- Rb4MgZnO4 [I222, no. 23]: r2SCAN average volume per atom 18.9 A^3/atom
- magnesium orthostannate [Cmmm, no. 65]: r2SCAN average volume per atom 11.6 A^3/atom
- cadmium carbodiimide [R3m, no. 160]: r2SCAN, averaged at 300 K average effective mass of holes 1.41 m₀
- LaIr6CuGa9 [I4mm, no. 107]: a learned potential, quasi-harmonic to first order, on a structure that the potential relaxed and DFT didn't average linear thermal expansion coefficient at 300 K (machine-learning potential) 11.5 10⁻⁶/K, thermodynamic Grüneisen parameter at 300 K computed with a machine-learned interatomic potential 2.12, (∂P/∂T)_V at 300 K from a machine-learned interatomic potential 5.49 MPa/K, αa(300 K) from a machine-learned interatomic potential 6.8 10⁻⁶/K, coefficient of thermal expansion in the b direction at 300 K calculated with a machine learning interatomic potential 6.8 10⁻⁶/K, thermal expansion coefficient along the c axis at 300 K from a machine-learned potential 20.9 10⁻⁶/K
- CaZn7O8 [P3m1, no. 156]: r2SCAN, quasi-harmonic to first order r2SCAN-calculated average linear thermal expansivity at T = 300 K 4.3 10⁻⁶/K, mean linear CTE (300–1000 K, r2SCAN) 5.8 10⁻⁶/K, thermodynamic Gruneisen parameter γth at T = 300 K from the r2SCAN meta-GGA 0.63, isochoric temperature derivative of pressure at 300 K from r2SCAN 1.70 MPa/K, αa (300 K, r2SCAN) 4.6 10⁻⁶/K, r2SCAN lattice thermal expansion coefficient (1/b)(db/dT) at 300 K 4.6 10⁻⁶/K
- α-anhydrous cadmium sulfate [Pmn21, no. 31]: r2SCAN clamped-ion dielectric permittivity ε(∞) 2.96, min. optical phonon freq. (Γ point) 64 cm⁻¹, highest Γ-point phonon frequency including LO–TO splitting 1230 cm⁻¹
- wurtzite cadmium monosulfide [P63mc, no. 186]: HSE06+D3 E_form -0.74 eV per atom [measured: formation enthalpy = -144 kJ/mol, or -0.746 eV/atom (298 K)]
- NaCa3Ag2Sb3 [Amm2, no. 38]: r2SCAN conduction-band effective mass 0.24 m₀
- BiSbSe2Br2 [P3m1, no. 156]: r2SCAN+rVV10 magnetic moment 0.00 μ_B/atom
- ScI3 [R-3]: r2SCAN+rVV10 magnetic moment 0.00 μ_B/atom
- CsH [Cmcm]: r2SCAN+rVV10 average volume per atom 28.2 A^3/atom [measured: CsH (Fm-3m): volume = 32.40 Å³/atom (diffraction)]
- ordered Na0.25Li0.75I [Pmn21, no. 31]: r2SCAN+rVV10 low-frequency dielectric constant 4.6
- SD-Li2PO2N: r2SCAN low-frequency dielectric constant 6.3
- Ga3B5P6O24(PO4)2 [P-4, no. 81]: r2SCAN magnetic moment 0.00 μ_B/atom
- LiN [R-3m, no. 166]: r2SCAN average volume per atom 11.0 A^3/atom
- defect chalcopyrite cadmium gallium telluride, start: r²SCAN: G0W0 from r2SCAN minimum direct G0W0 band gap (r2SCAN starting point) 2.27 eV, minimum direct gap minus fundamental gap from G0W0 on top of r2SCAN 0.00 eV
- Ca3Au4Zn2Ga5 [Immm, no. 71]: a learned potential, quasi-harmonic to first order, on a structure that the potential relaxed and DFT didn't average linear thermal expansion coefficient at 300 K (machine-learning potential) 16.8 10⁻⁶/K, thermodynamic Grüneisen parameter at 300 K computed with a machine-learned interatomic potential 1.86, (∂P/∂T)_V at 300 K from a machine-learned interatomic potential 3.88 MPa/K, αa(300 K) from a machine-learned interatomic potential 15.6 10⁻⁶/K, coefficient of thermal expansion in the b direction at 300 K calculated with a machine learning interatomic potential 4.5 10⁻⁶/K, thermal expansion coefficient along the c axis at 300 K from a machine-learned potential 30.2 10⁻⁶/K
- MgTi2N3 [Immm, no. 71]: r2SCAN magnetic moment 0.00 μ_B/atom
- orthorhombic lutetium molybdate: r2SCAN, of the electrons alone, at long wavelengths refractive index 1.705, birefringence 0.025
- LiSbSe2 [C2/c, no. 15]: HSE06 magnetic moment 0.00 μ_B/atom
- CuGaCl4 [P-42c, no. 112]: r2SCAN E_form -1.11 eV per atom
- spinel MgRh2O4 [Fd-3m, no. 227]: r2SCAN ρ 6.26 g/cm3, energy above the convex hull of competing phases -8 meV atom⁻¹, cohesive energy of the solid 4.92 eV per atom
- RbMgBr3 [P63/mmc, no. 194]: r2SCAN+rVV10 calculated bandgap 4.72 eV
- SrAlSnTaO6 [R3m, no. 160]: the Bethe-Salpeter equation (on r2SCAN's bands) BSE-calculated electron–hole binding energy of the lowest-lying spin-singlet exciton 0.332 eV, splitting between the lowest singlet and the lowest bright exciton 0.000 meV, total oscillator strength of the lowest bright exciton 0.55 per nm³, oscillator strength of the first bright exciton along its strongest polarization direction 0.8 per nm³